DFT results

Within anisotropic Eliashberg theory in PBEsol, AgLaSi [P6̄m2, No. 187] is found to have a superconducting temperature by anisotropic Eliashberg theory of 1.2 K.
ZnCaB₂ [R3m, No. 160] was studied in anisotropic Eliashberg theory in PBEsol, where its superconducting temperature by anisotropic Eliashberg theory equals 26.6 K.
SnCuLaH [P3̄m1, No. 164] was studied in anisotropic Eliashberg theory in PBEsol, where its superconducting temperature by anisotropic Eliashberg theory equals 0.1 K.
Within anisotropic Eliashberg theory in PBEsol, Ti3Se4S2 [P-3m1] is found to have a superconducting temperature by anisotropic Eliashberg theory of 0.6 K.
Within anisotropic Eliashberg theory in PBEsol, LiAgBe4 [F-43m] is found to have a superconducting temperature by anisotropic Eliashberg theory of 0.0 K.
Within anisotropic Eliashberg theory in PBEsol, Pb₄In₃ [R3̄m, No. 166] is found to have a superconducting temperature by anisotropic Eliashberg theory of 3.8 K.
Within anisotropic Eliashberg theory in PBEsol, Au₃Lu₂ [I4/mmm, No. 139] is found to have a superconducting temperature by anisotropic Eliashberg theory of 0.0 K.
Within anisotropic Eliashberg theory in PBEsol, ReTi₂ [P3̄m1, No. 164] is found to have a superconducting temperature by anisotropic Eliashberg theory of 0.6 K.
OsTc₂C [P6̄m2, No. 187] was studied in anisotropic Eliashberg theory in PBEsol, where its superconducting temperature by anisotropic Eliashberg theory equals 0.4 K.
Ba2AuTl [Fm-3m] was studied in anisotropic Eliashberg theory in PBEsol, where its superconducting temperature by anisotropic Eliashberg theory equals 0.9 K.
Within anisotropic Eliashberg theory in PBEsol, Pd₂SrAs₂ [I4/mmm, No. 139] is found to have a superconducting temperature by anisotropic Eliashberg theory of 2.0 K. In the lab, it shows a superconducting temperature of 0.92 K (from the jump in heat capacity, on a single crystal).
B2 ThTe was studied in anisotropic Eliashberg theory in PBEsol, where its superconducting temperature by anisotropic Eliashberg theory equals 0.0 K.
La₃Sb₂Te [Immm, No. 71] was studied in anisotropic Eliashberg theory in PBEsol, where its superconducting temperature by anisotropic Eliashberg theory equals 0.0 K.
Within anisotropic Eliashberg theory in PBEsol, ZrAl3-type InPd₃ [I4/mmm, No. 139] is found to have a superconducting temperature by anisotropic Eliashberg theory of 0.0 K.
Within anisotropic Eliashberg theory in PBEsol, ScLuS₂ [Pmmn, No. 59] is found to have a superconducting temperature by anisotropic Eliashberg theory of 6.0 K.
delta′-NbN was studied in anisotropic Eliashberg theory in PBEsol, where its superconducting temperature by anisotropic Eliashberg theory equals 0.0 K. In the lab, NbN (phase not stated) shows a superconducting temperature of 16.1 K.
Within anisotropic Eliashberg theory in PBEsol, Cu₄PdSc [F4̄3m, No. 216] is found to have a superconducting temperature by anisotropic Eliashberg theory of 0.0 K.
half-Heusler AuLiSb was studied in anisotropic Eliashberg theory in PBEsol, where its superconducting temperature by anisotropic Eliashberg theory equals 0.3 K.
Nb₄C₃S [P3m1, No. 156] was studied in anisotropic Eliashberg theory in PBEsol, where its superconducting temperature by anisotropic Eliashberg theory equals 6.1 K.
SnAg₃ [Pm3̄m, No. 221] was studied in anisotropic Eliashberg theory in PBEsol, where its superconducting temperature by anisotropic Eliashberg theory equals 0.1 K. As measured, SnAg3 (Pmmn) has a superconducting temperature of 1.36 K.
A15 BiNb₃ was studied in anisotropic Eliashberg theory in PBEsol, where its superconducting temperature by anisotropic Eliashberg theory equals 0.4 K. As measured, it has a superconducting temperature of 3.05 K (β-W type, phase formed at 32 kbar and 900 °C).
PbThTe [I4/mmm] was studied in anisotropic Eliashberg theory in PBEsol, where its superconducting temperature by anisotropic Eliashberg theory equals 0.0 K.
Within anisotropic Eliashberg theory in PBEsol, Th₂La [P3̄m1, No. 164] is found to have a superconducting temperature by anisotropic Eliashberg theory of 6.5 K.
Within anisotropic Eliashberg theory in PBEsol, ReWB [Fmmm, No. 69] is found to have a superconducting temperature by anisotropic Eliashberg theory of 7.3 K.